DFT results

[r2SCAN meta-GGA] Rb2ZrCl2I4 (C2/m): mean atomic volume = 39 Å³/atom
[DFT (PBEsol)] cassiterite (SnO₂) (remark: doubtful): calculated smallest valence-to-conduction band gap at the same k-point = 0.876 eV; vs experiment: band gap = 3.6 eV (300 K, optical)
[r2SCAN+rVV10+SOC] La₂Rh₄NiPdB₂ (I4/mmm, #139), ε_[001] = +3%, uniaxial: average DOS within approximately ±0.2 eV of the Fermi level = 0.196 states/eV per atom, strain energy = 8.901 meV atom⁻¹, tension-positive uniaxial stress = 6.176 GPa
[r2SCAN meta-GGA] CsCl-type NiAl, shear strain of +1.5% between the [110] and [001] directions: lowest zone-center optical phonon frequency (negative if imaginary) = 299.3 cm⁻¹
[MN15-L] Fr₂Cs₆Te₃Se (Fmm2, #42): calculated smallest valence-to-conduction band gap at the same k-point = 0.863 eV
[HSEsol] FeGe₂ (I4/mcm, #140), under biaxial strain of +1.6% in the (110) plane: average DOS within approximately ±0.2 eV of the Fermi level = 0.224 states/eV per atom, spin polarization near the Fermi level = 43.24 %, maximum local spin moment = 2.596 μ_B, strain energy = 5.765 meV atom⁻¹, average in-plane normal stress (+ tensile, − compressive) = 3.860 GPa; vs experiment: unstrained FeGe2 (I4/mcm): ordered moment = 1 μB (for Fe, 4.2 K, approximate)
[PET-MAD-S 1.6 (machine-learned potential)] Mg₂In (I4/mmm, #139) (remark: without LO-TO splitting): highest optical phonon frequency at Γ = 222 cm⁻¹
[GAM] hexagonal Ti₃Sn: mean atomic volume = 18 Å³/atom
[PET-MAD-S 1.6 (machine-learned potential)] Ti3MoGa2 (P4/mmm) (remark: without LO-TO splitting): highest optical phonon frequency at Γ = 281 cm⁻¹
[DFT (PBEsol)] NbVW₂ (Fm-3m, #225): Debye temperature from elastic constants = 319.1 K
[r2SCAN meta-GGA] Y₄Al₃GaO₁₂ (P-1, #2): mean atomic volume = 10 Å³/atom
[r2SCAN meta-GGA] HfV₂In₄ (I4/mmm, #139): average DOS within approximately ±0.4 eV of the Fermi level = 0.600 states/eV per atom
[r2SCAN+D3(BJ)] AuPS2 (Cm) (remark: doubtful): electron effective mass m* = 0.37 m_e
[rMS-RPBEl] Ta₃W (P2/m, #10): average DOS within approximately ±0.2 eV of the Fermi level = 0.999 states/eV per atom, avg. Fermi velocity vF = 4.916 10⁵ m/s
[SevenNet-l3i5 (machine-learned potential)] Co2Sn3 (P-3m1): mean atomic volume = 18 Å³/atom
[r2SCAN+D3(BJ)] SiS (Cmc2₁, #36), under biaxial strain of +2% in the (010) plane: lowest zone-center optical phonon frequency (negative if imaginary) = 18.08 cm⁻¹
[r2SCAN+SOC] In₄Se₃ (R-3m, #166): mean atomic volume = 26 Å³/atom
[TM] Na₂InGaTe₄ (I-42m, #121): formation enthalpy = -0.5 eV per atom
[r2SCAN meta-GGA] MoPd₃ (R-3m, #166): average DOS within approximately ±0.2 eV of the Fermi level = 0.963 states/eV per atom, avg. Fermi velocity vF = 4.132 10⁵ m/s
[B3LYP] In₂Ga₄PAs₅ (Pmm2, #25): mean atomic volume = 25 Å³/atom
[DFT (PBEsol)] Sn₃Ge₃S₃Te₂Se (Cm, #8): bulk modulus K = 44 GPa
[DFT (PBEsol)] CsLiSe (P-6m2, #187): Hill-averaged shear modulus GH = 13.97 GPa, Hill-averaged Young's modulus = 34.71 GPa, elastic tensor component C11 = 44.31 GPa, elastic tensor component C12 = 15.59 GPa, elastic tensor component C13 = 9.96 GPa
[mBEEF] Ni₂CuAl (I4/mmm, #139), under biaxial strain of +0.5% in the (001) plane: mean atomic volume = 11 Å³/atom
[DFT-LDA] BaGa₃Al (I4mm, #107): formation enthalpy = -0.5 eV per atom